{"formula": "FeNiB2", "sg": "Pmn21", "case": "(100) surface, 7.7 Å film", "xc": "PET-OMat-S (machine-learned potential)", "E_surf [J/m^2]": 2.79}
{"formula": "Ge2 Mo1 Si4 W2", "sg": "Cm, monoclinic", "case": "neutral Si(W) (next to 10 Si), 27-atom cell, from the pure elements", "xc": "GGA-PBEsol", "ΔEf [eV]": 4.65}
{"formula": "ordered Hg0.5Zn0.5Te (11-20)", "sg": "R3m, rhombohedral", "case": "4.4 Å film", "xc": "PBE+D3", "ionization energy [eV]": 5.16}
{"formula": "C", "sg": "Fmmm, orthorhombic", "case": "two-dimensional crystal, 1 layer", "xc": "DFT-LDA", "cleavage energy Ecl [J/m^2]": 0.13}
{"formula": "rutile IrO2 (100)", "case": "6.8 Å film", "xc": "DFT-LDA", "E_surf [J/m^2]": 2.75}
{"formula": "ScInAlN3", "sg": "P3m1", "case": "(11-20) surface, 9.4 Å film", "xc": "DFT-LDA", "ionization energy [eV]": 4.86}
{"formula": "Na1 Sb1 Se1 Te1", "sg": "R3m, rhombohedral", "xc": "GGA-PBEsol", "remark": "doubtful", "average electronic part of the relative permittivity": 14.38, "zero-frequency electronic refractive index (directional average)": 3.792}
{"formula": "Al2 Co3 Ti1", "sg": "Pmma, orthorhombic", "xc": "r²SCAN", "magnetic moment [μ_B/atom]": 0.21}
{"formula": "In2Al5AsSb3P3", "sg": "Cm", "xc": "r²SCAN", "mean atomic volume [Å³/atom]": 25.7}
{"formula": "KZnF3 fluoroperovskite", "xc": "GGA-PBE", "lattice parameter along the a axis [angstrom]": 4.128, "lab value": "a = 4.056 Å"}
{"formula": "TaSnSe4", "case": "sheet", "xc": "GGA-PBEsol", "density of states within about 0.4 eV of the Fermi energy [states/eV per atom]": 0.345}
{"formula": "In2 S4 Sr1", "sg": "Cccm, orthorhombic", "xc": "PBE+D3(BJ)", "remark": "doubtful: it includes the strain energy of another functional's geometry", "formation energy from the elements [eV atom⁻¹]": -1.17}